Computed values

[r2SCAN+rVV10] BaCa₃Te₂Se₂ [P4/nmm]: formation energy = -2.10 eV/atom
[r2SCANh] Sr₁₆Ca₇NiTiW₇O₄₈ [P1]: largest atomic moment = 1.80 μB, magnetisation = 0.02 T
[r2SCAN+rVV10] V₂Mn₃As₃ [P6₃/mcm]: shear modulus = 39 GPa, Young's modulus = 100 GPa
[r²SCAN] Cu₃AlTe₃ [Pnma]: formation energy = -0.15 eV/atom
[r²SCAN] KLiNb₂O₄(0001) [P6₃/mmc]: surface energy = 0.49 J/m2
[HSE06, as a correction to r2SCAN+rVV10] MgCdSe2 [P-4m2], (100) surface, against: water (remark: from the mean of two faces 0.3 eV apart): ionisation energy by HSE06 = 6.56 eV, electron affinity by HSE06 = 3.97 eV
[r²SCAN] VMnCo₂ [Fm3̄m]: density = 7.83 g/cm³, energy above competing phases = -34 meV/atom, cohesive energy = 4.55 eV/atom, states at Fermi level = 0.66 per eV per atom
[HSE] InVI₃ [Cmcm]: computed least direct gap = 2.80 eV
[r2SCAN+rVV10] Al₄SnTe₄ [I4̄]: volume = 31.0 Å³/atom
[r²SCAN] FeW7Se16 [P-6m2]: bulk modulus = 35 GPa
[r2SCAN+rVV10] Li10RhIrPd8In12 [F-43m]: formation energy = -0.51 eV/atom
[a learned potential, harmonic, on a structure that the potential relaxed and DFT didn't] Hf₃SnO₈ [C2/c]: lowest optical phonon at Γ (negative if imaginary) by a learned potential = 62 cm⁻¹, highest phonon at Γ without the LO shift by a learned potential = 788 cm⁻¹, lowest phonon among the waves that double the cell (negative if imaginary) by a learned potential = 49 cm⁻¹, most imaginary phonon (negative, or 0 if there is none) by a learned potential = 0 cm⁻¹, top of the phonon spectrum by a learned potential = 819 cm⁻¹, mean phonon frequency by a learned potential = 370 cm⁻¹
[r²SCAN] K₂Cu₂Pt₃S₈ [C2/m]: density = 5.20 g/cm³, energy above competing phases = 26 meV/atom, cohesive energy = 3.97 eV/atom
[DD-r2SCANH with spin-orbit coupling] Cs₂Cd₂O₃ [C2/m]: excess of the least direct gap over the band gap by DD-r2SCANH = 0.09 eV
[r2SCAN+U with 3.3 eV on Co] Zn3CoO4 [Pmn21], u: Co 3.3: overpotential of oxygen evolution = 0.86 V, free energy of the step from OH to O = 2.09 eV, free energy of adsorbed OH = 0.63 eV
[RPBE] NaAuIn₃Pb [Cmcm], compare: mixture: volume in RPBE = 28.00 Å³ per atom, formation energy in RPBE = -0.178 eV per atom
[r²SCAN] Be₂BPN₄ [I4̄]: density = 3.33 g/cm³, energy above competing phases = 35 meV/atom, cohesive energy = 5.71 eV/atom
[r²SCAN] Cu₅PdSe₄(1 1 1) [P4̄]: surface energy = 0.47 J/m2
[r2SCAN+rVV10] Ca₂Bi₁₂Se₇S₁₄ [R3̄]: shear modulus = 15 GPa, Young's modulus = 40 GPa
[r²SCAN] Zr₄NbHgCdTlB₈ [P31m]: volume = 13.2 Å³/atom
[r2SCAN+rVV10] Sr₂CaGa₂S₅F₂ [I4̄m2]: net magnetic moment = 0.00 μB/atom
[r²SCAN] CsRuIrAs₂ [I4̄m2]: shear modulus = 32 GPa, Young's modulus = 81 GPa
[r²SCAN] YFe₃Si₂(202̄1) [P6/mmm]: surface energy = 1.94 J/m2
[an estimate of Ce³⁺'s light (PBEsol ΔSCF and a learned potential's force constants)] NaCaPO₄ [Pnma]: estimated Stokes shift of Ce³⁺ = 0.25 eV, estimated width of each of Ce³⁺'s two emission bands at 300 K = 207 meV